First-principles data

Y2RePt3Si4 (P-4m2), +1.5% biaxial strain in the (001) plane by DFT (r2SCAN) => lattice constant a 4.232 Å, lattice constant c 9.689 Å, density 10.16 g/cm³, mean distance to the nearest neighbour 2.579 Å, shortest distance from Re to its first shell of neighbours 2.449 Å, longest distance from Re to its first shell of neighbours 2.449 Å
monoclinic CuSr2N2O8 (C2/m, no. 12) by hybrid DFT (HSE06) => lattice constant a 11.43 Å, lattice constant b 4.805 Å, lattice constant c 6.300 Å, density 3.897 g/cm³, mean distance to the nearest neighbour 1.593 Å, β of the conventional cell 103.4 °
triclinic C8H14O6S2 (P-1, no. 2) by HSE06+D3 => lattice constant a 6.303 Å, lattice constant b 6.488 Å, lattice constant c 7.610 Å, density 1.637 g/cm³, mean distance to the nearest neighbour 1.153 Å [experimental value: a = 6.221, b = 6.566, c = 7.685 Å (single crystal, 120 K, single-crystal X-ray diffraction, on the paper's own axes)]
In4Al2N3As3 (P3m1) by DFT (r2SCAN) => lattice constant a 3.775 Å, lattice constant c 19.12 Å, density 5.489 g/cm³, mean distance to the nearest neighbour 2.261 Å
monoclinic Na5HF4 (C2/m, no. 12), -0.5% equibiaxial strain in (010) by hybrid DFT (HSE06) => lattice constant a 10.90 Å, lattice constant b 3.312 Å, lattice constant c 8.048 Å, density 2.522 g/cm³, mean distance to the nearest neighbour 2.313 Å, shortest distance from Na to its first shell of neighbours 2.305 Å
monoclinic Ni2PtCo3 (P2/m, no. 10), ε_[010] = +0.75%, uniaxial by DFT (PBEsol) => lattice constant a 4.362 Å, lattice constant b 2.563 Å, lattice constant c 6.117 Å, density 11.88 g/cm³, mean distance to the nearest neighbour 2.446 Å, shortest distance from Co to its first shell of neighbours 2.399 Å
orthorhombic Bi3Sn2Au6Sb (Amm2, no. 38), ε_[001] = +1.6%, uniaxial by DFT (r2SCAN) => lattice constant a 5.773 Å, lattice constant b 5.770 Å, lattice constant c 17.77 Å, density 12.16 g/cm³, mean distance to the nearest neighbour 2.864 Å, shortest distance from Bi to its first shell of neighbours 2.861 Å
rhombohedral PbCd4Te5 (R-3m, no. 166), pressurized to 3 GPa by DFT (r2SCAN) => lattice constant a 4.281 Å, lattice constant c 52.61 Å, density 7.727 g/cm³, mean distance to the nearest neighbour 3.007 Å, shortest distance from Cd to its first shell of neighbours 2.979 Å, longest distance from Cd to its first shell of neighbours 3.021 Å
tetragonal Mo5Ta2Ti (I4/mmm, no. 139), ε_[110] = +0.8%, uniaxial by DFT (r2SCAN) => lattice constant a 6.383 Å, lattice constant c 6.370 Å, density 11.38 g/cm³, mean distance to the nearest neighbour 2.750 Å, shortest distance from Mo to its first shell of neighbours 2.750 Å, longest distance from Mo to its first shell of neighbours 2.774 Å
YNbSe4 (I41/a), at 2 GPa by hybrid DFT (HSE06) => lattice constant a 6.503 Å, lattice constant c 14.40 Å, density 5.428 g/cm³, mean distance to the nearest neighbour 2.486 Å, shortest distance from Nb to its first shell of neighbours 2.399 Å, longest distance from Nb to its first shell of neighbours 2.399 Å
monoclinic C4H6O2 (P21/c, no. 14), pressurized to 6 GPa by HSE06+D3 => lattice constant a 7.460 Å, lattice constant b 9.546 Å, lattice constant c 9.230 Å, density 1.749 g/cm³, mean distance to the nearest neighbour 1.125 Å, shortest distance from C to its first shell of neighbours 1.079 Å [experimental value: C4H6O2 (P21/c): a = 3.806, b = 10.484, c = 11.629 Å (single crystal, 123 K, single-crystal X-ray diffraction, on the paper's own axes)]
cubic PdScLiGe (F-43m, no. 216) by DFT (r2SCAN) => lattice constant a 6.255 Å, density 6.270 g/cm³, mean distance to the nearest neighbour 2.708 Å
Nb7C2N5 (Immm), Immm order with 48% unlike pairs by DFT (r2SCAN) => lattice constant a 3.136 Å, lattice constant b 4.418 Å, lattice constant c 22.07 Å, density 8.085 g/cm³, mean distance to the nearest neighbour 2.186 Å
Al4CO4 (Cmc21) by DFT (r2SCAN) => lattice constant a 5.735 Å, lattice constant b 8.533 Å, lattice constant c 9.090 Å, density 2.746 g/cm³, mean distance to the nearest neighbour 1.799 Å, shortest distance from C to its first shell of neighbours 1.896 Å [experimental value: a = 5.76, b = 8.537, c = 9.121 Å (diffraction, on the paper's own axes)]
CoCuIn (I4mm), at 4 GPa by DFT (r2SCAN) => lattice constant a 3.012 Å, lattice constant c 8.915 Å, density 9.746 g/cm³, mean distance to the nearest neighbour 2.529 Å, shortest distance from Cu to its first shell of neighbours 2.475 Å, longest distance from Cu to its first shell of neighbours 3.197 Å
Ta6CN5 (Amm2) by DFT (r2SCAN) => lattice constant a 5.829 Å, lattice constant b 9.107 Å, lattice constant c 5.213 Å, density 14.01 g/cm³, mean distance to the nearest neighbour 2.084 Å
orthorhombic CoY (Cmcm, no. 63), ε_[100] = -1%, uniaxial by DFT (r2SCAN) => lattice constant a 4.061 Å, lattice constant b 10.23 Å, lattice constant c 3.850 Å, density 6.138 g/cm³, mean distance to the nearest neighbour 2.536 Å, shortest distance from Y to its first shell of neighbours 2.861 Å [experimental value: CoY (Cmcm): a = 4.106, b = 10.358, c = 3.906 Å (single-crystal and powder diffraction, on the paper's own axes)]
hexagonal TiSe2 (P63mc, no. 186) by r2SCAN+D3(BJ) => lattice constant a 3.536 Å, lattice constant c 12.29 Å, density 5.133 g/cm³, mean distance to the nearest neighbour 2.546 Å, shortest distance from Se to its first shell of neighbours 2.544 Å, longest distance from Se to its first shell of neighbours 2.550 Å [experimental value: TiSe2 (hexagonal, P-3m1): density = 5.26 g/cm³]
orthorhombic GaCo5 (Cmmm, no. 65), moments aligned ferromagnetically by DFT (PBEsol) => lattice constant a 3.518 Å, lattice constant b 10.50 Å, lattice constant c 3.496 Å, density 9.372 g/cm³, mean distance to the nearest neighbour 2.422 Å
AlN (F-43m), at 6 GPa by hybrid DFT (HSE06) => lattice constant a 4.326 Å, density 3.364 g/cm³, mean distance to the nearest neighbour 1.873 Å, shortest distance from Al to its first shell of neighbours 1.873 Å, longest distance from Al to its first shell of neighbours 1.873 Å, change in volume -2.634 % [experimental value: AlN (wurtzite, P63mc) at ambient pressure: density = 3.25 g/cm³ (300 K); AlN (zincblende, F-43m) at ambient pressure: a = 4.38 Å]
CoPtSi (P4/nmm) by DFT (r2SCAN) => lattice constant a 3.576 Å, lattice constant c 5.905 Å, density 12.41 g/cm³, mean distance to the nearest neighbour 2.296 Å, shortest distance from Si to its first shell of neighbours 2.260 Å, longest distance from Si to its first shell of neighbours 2.643 Å
tetragonal GaHgSe2 (I4/mcm, no. 140), pressurized to 8 GPa by DFT (r2SCAN) => lattice constant a 7.386 Å, lattice constant c 6.148 Å, density 8.482 g/cm³, mean distance to the nearest neighbour 2.571 Å, shortest distance from Hg to its first shell of neighbours 3.074 Å, longest distance from Hg to its first shell of neighbours 3.125 Å
trigonal RhBaO6I (P312, no. 149), pressurized to 10 GPa by hybrid DFT (HSE06) (remark: doubtful: two programs disagree under PBEsol) => lattice constant a 5.122 Å, mean distance to the nearest neighbour 1.956 Å
rhombohedral Y8Te3 (R-3m, no. 166), pressurized to 2 GPa by DFT (r2SCAN) => lattice constant a 3.908 Å, lattice constant c 77.70 Å, density 5.304 g/cm³, mean distance to the nearest neighbour 3.215 Å, shortest distance from Y to its first shell of neighbours 3.008 Å, longest distance from Y to its first shell of neighbours 3.908 Å
In3AlP4 (R-3m), +1.5% uniaxial strain along [0001] by DFT (r2SCAN) => lattice constant a 3.791 Å, lattice constant c 37.95 Å, density 5.224 g/cm³, mean distance to the nearest neighbour 2.673 Å, shortest distance from P to its first shell of neighbours 2.576 Å, longest distance from P to its first shell of neighbours 2.770 Å
15R-SiC, ε_[1-100] = -1.6%, uniaxial by DFT (r2SCAN) => lattice constant a 3.043 Å, lattice constant c 37.80 Å, density 3.262 g/cm³, mean distance to the nearest neighbour 1.868 Å, shortest distance from C to its first shell of neighbours 1.867 Å, longest distance from C to its first shell of neighbours 1.892 Å [experimental value: unstrained SiC (15R, R3m): a = 3.073 Å, density = 3.21 g/cm³]
monoclinic LuY3Ca2O8 (Cm, no. 8) by DFT (r2SCAN) => lattice constant a 10.94 Å, lattice constant b 3.286 Å, lattice constant c 10.86 Å, density 5.525 g/cm³, mean distance to the nearest neighbour 2.240 Å, β of the conventional cell 90.20 °
Ni8CuRhAl10 (I4/mmm), +4.5% biaxial strain in the (001) plane by DFT (r2SCAN) => lattice constant a 4.245 Å, lattice constant c 27.66 Å, density 6.037 g/cm³, mean distance to the nearest neighbour 2.521 Å, shortest distance from Ni to its first shell of neighbours 2.509 Å, longest distance from Ni to its first shell of neighbours 2.535 Å
monoclinic SnSbSe2 (P21/m, no. 11), -1% equibiaxial strain in (001) by DFT (r2SCAN) => lattice constant a 5.007 Å, lattice constant b 4.075 Å, lattice constant c 11.30 Å, density 5.745 g/cm³, mean distance to the nearest neighbour 2.650 Å, shortest distance from Sn to its first shell of neighbours 2.728 Å
NiSeTe (P213), at 7.5 GPa by DFT (r2SCAN) => lattice constant a 6.013 Å, density 8.106 g/cm³, mean distance to the nearest neighbour 2.470 Å, shortest distance from Ni to its first shell of neighbours 2.437 Å, longest distance from Ni to its first shell of neighbours 2.535 Å, change in volume -7.213 % [experimental value: NiSeTe (kitkaite, P-3m1) at ambient pressure: density = 7.19 g/cm³ (calculated from cell)]
trigonal Al2TiSr3O9 (P-3m1, no. 164) by DFT (r2SCAN) => lattice constant a 5.423 Å, lattice constant c 6.651 Å, density 4.987 g/cm³, mean distance to the nearest neighbour 2.065 Å
tetragonal CdTeMoO6 (P-421m, no. 113), ε_[110] = +1%, uniaxial by r2SCAN+rVV10 => lattice constant a 5.278 Å, lattice constant c 8.972 Å, density 5.740 g/cm³, mean distance to the nearest neighbour 1.862 Å, shortest distance from Mo to its first shell of neighbours 1.713 Å, longest distance from Mo to its first shell of neighbours 1.869 Å [experimental value: unstrained CdTeMoO6 (tetragonal, P-421m): a = 5.284 Å, density = 5.682 g/cm³ (calculated from X-ray cell)]